Computed values

With r2SCAN+D3(BJ), we obtain for ordered GaP0.25As0.75 (Pm, monoclinic) (remark: doubtful: it includes the strain energy of another functional's geometry) an E_f of -0.44 eV per atom.
Calculations on Cl6 Sr1 Th1 (R-3, rhombohedral) with DFT-PBEsol yield an E_f of -2.31 eV per atom.
Calculations on Co2 Fe1 Ga3 (P4/mmm, tetragonal) with DFT-PBEsol yield an E_f of -0.27 eV per atom.
With DFT (r2SCAN), we obtain for Co2 Mn1 S4 (P-1, triclinic) (remark: not the ground state; doubtful: it relaxed to a cell whose proportions differ from the given one's by over 8%) an E_f of -0.67 eV per atom.
With optB88-vdW, we obtain for F2 O2 Sb1 Y1 (P-4m2, tetragonal) an E_f of -2.99 eV per atom.
With AM05, we obtain for Al1 Ga3 In2 N1 P5 (Cm, monoclinic) (remark: doubtful: it includes the strain energy of another functional's geometry) an E_f of -0.29 eV per atom.
With DFT (LDA), we obtain for At1 O2 V1 (Cmcm, orthorhombic) (remark: doubtful: it includes the strain energy of another functional's geometry) an E_f of -1.98 eV per atom.
With DFT (r2SCAN), we obtain for B1 Ba1 Cd1 F1 O3 (P-6, hexagonal) an E_f of -2.68 eV per atom.
Calculations on Mn3 Sn1 (Fm-3m, cubic) with hybrid DFT (HSE06) (remark: not the ground state) yield an E_f of 0.14 eV per atom.
With DFT (r2SCAN), we obtain for SrH2CaO2BrCl (Cm) an E_f of -2.28 eV per atom.
Calculations on La4Y2SnSiC2 (I4/mmm) with PET-MAD-S 1.6 (machine-learned potential) yield an E_f of -0.55 eV per atom.
With r2SCAN+SOC, we obtain for RbCdCl3 (P63/mmc) an E_f of -1.74 eV per atom. When RbCdCl3 (Pnma) is measured, the formation enthalpy is -856.3 kJ/mol (by solution calorimetry).
Calculations on Cd2 Cu4 Ge1 S8 Si1 (Pm, monoclinic) with PET-OMat-S (machine-learned potential) yield an E_f of -0.47 eV per atom.
Calculations on Ba3MgO4 (R-3c) with MACE-MPA-0 (machine-learned potential) yield an E_f of -2.54 eV per atom.
With HSE06+D3(BJ), we obtain for S1 Se3 Ta1 W1 (P3m1, trigonal) an E_f of -0.86 eV per atom.
With RPA@r2SCAN, we obtain for VMo (Pm-3m) an E_f of -0.09 eV per atom.
With SCAN+rVV10, we obtain for Al1 B1 N1 P1 (Pmc2_1, orthorhombic) an E_f of -0.46 eV per atom.
With DFT-PBEsol, we obtain for Ca2 Dy1 O3 (P-3m1, trigonal) an E_f of -3.02 eV per atom.
Calculations on B4 Co6 Fe1 Mn1 (Amm2, orthorhombic) with hybrid DFT (HSE06) yield an E_f of -0.19 eV per atom.
With DFT (r2SCAN), we obtain for Cu4 Pt1 Zn2 (I4/mmm, tetragonal) an E_f of -0.16 eV per atom.
With PBEsol+D3, we obtain for Ba3 In4 O9 (R32, rhombohedral) an E_f of -2.20 eV per atom.
Calculations on Nb4C3N (P4/mmm) with PET-MAD-S 1.6 (machine-learned potential) yield an E_f of -0.80 eV per atom.
With SevenNet-0 (machine-learned potential), we obtain for strontium gallate (P2_1/m, monoclinic) an E_f of -2.19 eV per atom.
Calculations on Al1 As2 Ga3 P2 (Pmm2, orthorhombic) with DFT-PBEsol yield an E_f of -0.39 eV per atom.